Computed values

Compound & Symmetry & System & Functional & Remark & Result & experimental value \\
\hline
cubic Be4MnTi (111) & F-43m, no. 216 & - & RPBE & on the Ti side of (111), nearest to Ti & dissociative adsorption barrier of gas-phase N2 (RPBE) 0.02 eV & - \\
trigonal Zn4MgS5 & P3m1, no. 156 & - & the study of doping limits (r2SCAN+rVV10, against HSE06's band edges) & - & n-type Fermi-level pinning position below the conduction band edge 0.25 eV; p-type doping limit above the VBM -0.12 eV & - \\
monoclinic Cr4Sn3RuP8O32 & Cm, no. 8 & - & HSE06 & - & theoretical bandgap energy 0.93 eV & - \\
tetragonal bismuth copper oxyselenide & P4/nmm, no. 129 & - & r²SCAN & - & ρ 8.80 g/cc; energy above the convex hull of competing phases -9 meV per atom; cohesive energy per atom 3.60 eV atom⁻¹ & density = 8.9 g/cm³ (ZrCuSiAs type, 298 K, theoretical density from lattice parameters) \\
monoclinic Ni4LiO5 (201) & C2/m, no. 12 & - & r²SCAN & - & work function 4.66 eV & - \\
TmVO3 & Pnma & (121) surface & r²SCAN & - & ΔE_OH* (r2SCAN) -1.86 eV; ΔE_OOH* (r2SCAN) 2.02 eV; r²SCAN relative adsorption energy ΔΔE_ads(OH − OOH) -3.885 eV & - \\
monoclinic Ca2Ge3O8 & C2/m, no. 12 & - & HSE06 & - & theoretical bandgap energy 5.09 eV & - \\
orthorhombic Ga2ZnGeN4 (110) & Pmn21, no. 31 & - & DD-RSH-CAM, as a correction to r2SCAN+rVV10 & - & DD-RSH-CAM ionization potential of the most stable surface 6.78 eV; electron affinity (EA) from the DD-RSH-CAM hybrid functional 3.03 eV & - \\
orthorhombic Al2Pd3La2 (021) & Cmcm, no. 63 & - & r²SCAN & - & work function 3.22 eV & - \\
hexagonal SnZr2N (0001) & P63/mmc, no. 194 & - & the study of a molecule's splitting in DFT (r2SCAN, on a path from the gas that only a learned potential relaxed) & on the Zr side of (0001) & r2SCAN H2O(g) dissociative chemisorption barrier 0.00 eV & - \\
cubic thorium dodecaboride & Fm-3m, no. 225 & - & PBEsol & - & G 215 GPa; Young's modulus E 496 GPa & - \\
monoclinic Cu2Sr4O7 & P21/c, no. 14 & - & r2SCAN, of the electrons alone, at long wavelengths & - & refractive index (RI) 2.576; birefringence Δn 0.311 & - \\
monoclinic Ag8Hg4Ge3VO16 & Cm, no. 8 & - & r²SCAN & - & E_form -0.89 eV atom⁻¹ & - \\
orthorhombic HfSc2Se4 (010) & Cmmm, no. 65 & - & PBEsol & - & work function 4.22 eV & - \\
triclinic Te3SeO8 & P-1, no. 2 & - & r2SCAN+rVV10 & - & E_form -1.06 eV atom⁻¹ & - \\
orthorhombic yttrium tungstate & - & - & r2SCAN+U & - & G 17 GPa; Young's modulus E 44 GPa & - \\
GeSiO4 & P3121 & - & r2SCAN+rVV10 & - & E_form -2.42 eV atom⁻¹ & - \\
TbCuSi2 & Cmcm & - & r²SCAN & - & volume 16.8 Å³/atom & - \\
orthorhombic SnCuZr (210) & Pnma, no. 62 & - & r2SCAN+rVV10 & - & surface energy per unit area 1.72 J m⁻² & - \\
GeTe2 & I-42d & (100) surface & r²SCAN & on (100), next to Ge & E_FS(H2 dissociation, adjacent fragments, r²SCAN) -0.01 eV & - \\
orthorhombic Ni2TaSe2 & Pnma, no. 62 & - & r2SCAN+rVV10 & - & ρ 8.86 g/cc; energy above the convex hull of competing phases 18 meV per atom; cohesive energy per atom 5.28 eV atom⁻¹; density of states at the Fermi energy 0.55 per eV per atom & - \\
orthorhombic Cu3Sr2O5 & Cmmm, no. 65 & - & r²SCAN & - & theoretical smallest direct band-gap energy E_g,dir 0.99 eV & - \\
orthorhombic Ag3AsSe4 & Pmn21, no. 31 & - & r2SCAN+rVV10 & - & volume 24.6 Å³/atom & - \\
monoclinic CoPb15S48 & Cm, no. 8 & - & HSE06 & - & theoretical bandgap energy 0.90 eV & - \\
rhombohedral Cr7Nb6 (01-15) & R-3m, no. 166 & - & r²SCAN & - & work function 4.00 eV & - \\
inverse Heusler CoMn2Si & - & - & r²SCAN & - & E_surf for the lowest-energy termination of the most easily formed face 1.90 J m⁻²; WF of the most easily formed facet in its most stable termination 4.57 eV & - \\
triclinic V7HfSr32N32 & P1, no. 1 & - & HSEsol & - & ρ 4.81 g/cc; energy above the convex hull of competing phases 23 meV per atom & - \\
Ti2ZnN & Cmcm & - & r²SCAN & - & E_form -1.18 eV atom⁻¹ & - \\
orthorhombic Y2Ge (100) & Pnma, no. 62 & - & r²SCAN & on the second side of (100), with the saddle 2.44 eV below the gas & r2SCAN N2(g) dissociative chemisorption barrier 0.00 eV & - \\
tetragonal cupric oxide (201) & P42/mmc, no. 131 & - & r²SCAN & may be polar & surface energy per unit area 1.08 J m⁻² & - \\
alpha-ThSi2-type strontium disilicide (110) & - & - & r²SCAN & - & surface energy per unit area 0.70 J m⁻² & - \\
tetragonal Al2BaSi2 & I4/mmm, no. 139 & - & r²SCAN & - & volume 23.0 Å³/atom & Al2BaSi2 (Pnma): volume = 23.12 Å³/atom (10 K, diffraction) \\